First-principles data

r2SCAN+rVV10 run on tetragonal Ba4P2O in I4/mmm finished: enthalpy of formation = -1.71 eV atom⁻¹
r2SCAN+U run on knebelite (MnFeSiO4) finished: maximum magnetic moment on an individual atom = 4.22 Bohr magnetons, magnetic polarization J = 0.00 T, energy by which FM order is favored over the best competing order = -18 meV per magnetic atom
DFT-PBEsol run on monoclinic PbZrO4 in P2/c finished: shear modulus μ = 56 GPa, elastic modulus (E) = 149 GPa
DFT (r2SCAN) run on rhombohedral indium trifluoride in R-3c finished: volume per atom = 14.8 A^3/atom [experiment: volume = 15.19 Å³/atom (diffraction)]
r2SCAN+U run on BiMnO(AsO4) in P-1 finished: crystal density = 6.25 g/cc, energy above the lowest-energy combination of other phases = -29 meV per atom
DFT (r2SCAN) run on orthorhombic triiron boride in Pnma, (101)-oriented surface finished: work function Φ = 4.28 eV
hybrid DFT (HSE06) run on rhombohedral Na2Sn(BO3)2 in R-3 finished: calculated E_g (direct) = 5.84 eV
DFT (r2SCAN) run on orthorhombic Fe2AlB2 in Cmmm finished: volume per atom = 9.1 A^3/atom [experiment: volume = 9.28 Å³/atom (diffraction)]
r2SCAN0 run on yavapaiite-type BaGe(PO4)2 finished: volume per atom = 12.9 A^3/atom [experiment: volume = 12.95 Å³/atom (293 K, diffraction)]
DFT-PBEsol run on hexagonal Y3FeAl3Si2 in P-62m finished: crystal density = 4.59 g/cc, energy above the lowest-energy combination of other phases = 1 meV per atom, DOS at E_F = 0.40 per eV per atom
DFT (r2SCAN) run on triclinic Co13Ni2 in P-1 finished: crystal density = 8.93 g/cc, energy above the lowest-energy combination of other phases = 22 meV per atom, atomisation energy per atom = 4.71 eV atom⁻¹, DOS at E_F = 0.89 per eV per atom
DFT (r2SCAN) run on hexagonal La2IrGe3 in P6/mmm finished: crystal density = 8.29 g/cc, energy above the lowest-energy combination of other phases = -25 meV per atom, atomisation energy per atom = 5.37 eV atom⁻¹, DOS at E_F = 0.45 per eV per atom
a learned potential (on structures that it relaxed and DFT didn't) run on monoclinic sodium monosilicide in C2/c, ion: Na, by: vacancy, directions: 1 finished: MLIP migration energy for vacancy-mediated Na diffusion along the most favorable pathway = 0.25 eV
r2SCAN+U run on tetragonal holmium chromate(V) in I41/amd (remark: 4f moments left out) finished: net magnetic moment μ = 0.17 μB per atom
DFT (r2SCAN) run on Ca3CdO4 in Cmmm, (010) surface finished: surface energy = 0.78 J/m2
hybrid DFT (HSE06) run on trigonal AgAsTeO6 in P-31c finished: calculated E_g (direct) = 2.11 eV